Ge7C in P3m1, (11-20) surface, 7.6 Å film | PET-OMat-S (machine-learned potential) | γ_surf: 0.5 J m⁻²
CdSiSeTe2 in #160, atomically thin sheet, 1 layer | LDA | formation energy from the elements: -0.1 eV/atom
RbAsF6 in R-3, (11-20) surface, 11.4 Å film | HSE06@PBE | calculated VBM–CBM gap: 8.1 eV
B2SbAs in P-4m2, Si substituting for Sb, 1 in 8 | PBE+D3(BJ) | calculated width of the largest electronic gap close to E_F: 0.913 eV | calculated HOMO-LUMO energy gap ΔE_HL: 0.000 eV
(10-10)-oriented hexagonal close-packed Tc surface, 9.4 Å film | rev-vdW-DF2 | calculated VBM–CBM gap: 0.0 eV; vs experiment: bulk Tc (P63/mmc): band gap 0 eV (a metal, no gap)
BiSbTe3 in #10, atomically thin sheet, 2 layers | LDA | ionization potential (IP): 4.9 eV
TiSi2, (010)-cut slab, about 10 Å thick, with Al for the outermost Si | PBE | DOS near E_F (about ±0.2 eV): 0.622 states/eV per atom
(11-20)-oriented ordered AlP0.5Sb0.5 surface in #156, 6.1 Å film | PBE (remark: doubtful: it includes the strain energy of another functional's geometry) | γ_surf: 0.5 J m⁻²
BN in #216, As_N defect, 1 in 27 | PBEsol | unit-cell parameter a: 3.659 Å | average distance from the dopant site to its 4 nearest neighbors: 1.827 Å | lattice volume change on a per-atom basis: 4.354 %
TaRu in #166 | PBE (remark: doubtful: it includes the strain energy of another functional's geometry) | formation energy from the elements: 0.0 eV/atom
(110)-oriented MoCoSi surface in #216, 3.9 Å film | PBE (remark: doubtful) | electron spin polarization in an energy window around E_F: -8.14 %
C in Ia-3, (001) surface, 6.7 Å film, hydrogen-capped | PBEsol | EA: 1.0 eV
RhPt in P4/mmm, (101) surface, 11.3 Å film | r2SCAN+SOC | DOS near E_F (about ±0.2 eV): 1.690 states/eV per atom
(010)-oriented GeSi2N4 surface in #11, 7.5 Å film | PET-OMAD-S (machine-learned potential) | γ_surf: 2.5 J m⁻²
NbP in P-6m2, (11-20) surface, 4.9 Å film | PBEsol | DOS near E_F (about ±0.2 eV): 1.036 states/eV per atom
(11-20)-oriented In2GaAlSb4 surface in #156, 6.7 Å film | PBEsol | calculated minimum direct band gap: 0.543 eV
Hf2CSi in Pmn21 | PET-MAD-S 1.6 (machine-learned potential) (remark: without LO-TO splitting) | maximum zone-center phonon frequency (no LO-TO splitting): 600 1/cm
HfTa2TiO8 in Cmm2 | PBE | formation energy from the elements: -2.9 eV/atom
PdAgCu2 in P4/mmm, neutral Cu vacancy, 32-atom cell | PBEsol | average displacement of first-nearest-neighbor atoms away from the defect site: -0.017 Å | largest displacement magnitude among host-lattice atoms: 0.087 Å
SnSiO4 in Cmmm, (010) surface, 12.9 Å film | PBE+D3(BJ) | EA: 5.7 eV
Si6ON7 in #1, far pair | PBEsol (remark: doubtful: it includes the strain energy of another functional's geometry) | pair interaction energy (negative = attractive): -2.055 eV
rokühnite (H4FeO2Cl2), V_H[0] defect, 36-atom cell, from the pure elements | PBE | ΔE_f: 0.7 eV
ZrSeTe in R3m, sheet, 2 layers | PBE | EA: 5.2 eV
(110)-oriented MgAgAs-type LuNiSb surface, 6.6 Å film | r2SCAN (remark: doubtful: it includes the strain energy of another functional's geometry) | γ_surf: 1.5 J m⁻²